DFT results

[GW (G0W0@r2SCAN)] Lu2TeO6 (P321), start: r²SCAN: calculated band gap = 5.8 eV
[HSE] Cs2PSe5 (No. 2): calculated band gap = 2.3 eV
[HSE] RbBiF6 (R-3): calculated band gap = 5.3 eV
[r²SCAN] Ra2BaWO6 (Fm-3m): calculated band gap = 3.1 eV
[HSEsol] RbTlSe2 (I4/mcm): calculated band gap = 2.0 eV
[HSE] Li2HfN2 (No. 137): calculated band gap = 3.4 eV
[HSE] Li2ScAlO4 (No. 119): calculated band gap = 6.2 eV
[HSE] PbS (No. 194): calculated band gap = 0.4 eV [measured: PbS (phase not stated): band gap = 0.41 eV (bulk crystal)]
[HSE] Na2SbAsSe4 (No. 1): calculated band gap = 1.6 eV
[HSE] La2O3 (Pnma): calculated band gap = 3.8 eV [measured: La2O3 (P-3m1): band gap = 6.0 eV (approximate)]
[r²SCAN] Ti3Mn8Al5 (No. 139): calculated band gap = 0.0 eV
[HSE] Ba2HgWO6 (No. 87): calculated band gap = 3.4 eV
[r²SCAN] ScMn3Co8Si4 (No. 221): calculated band gap = 0.0 eV
[HSE] TlAg3Te2 (C2/m): calculated band gap = 0.9 eV
[HSE] orthorhombic Cu3AsS4: calculated band gap = 0.9 eV [measured: band gap = 1.24 eV]
[HSE] CsNa2Au3Sb2 (No. 166): calculated band gap = 0.8 eV
[HSE06 with spin-orbit coupling] Cs2AgBi (No. 63): calculated band gap = 1.2 eV
[HSE] RbAuI2 (No. 205): calculated band gap = 4.3 eV
[r²SCAN] CrNiP (No. 62): calculated band gap = 0.0 eV
[HSE] Ba2Ag4PbS5 (No. 166): calculated band gap = 1.4 eV
[HSE] LiBe2(BO3)F2 (No. 4): calculated band gap = 8.5 eV
[GGA-PBEsol] rock-salt ZrC: calculated band gap = 0.0 eV
[r²SCAN] Rh2CuIn (P4/mmm), no spin: calculated band gap = 0.0 eV
[HSE] Tl2AgScF6 (No. 115): calculated band gap = 3.7 eV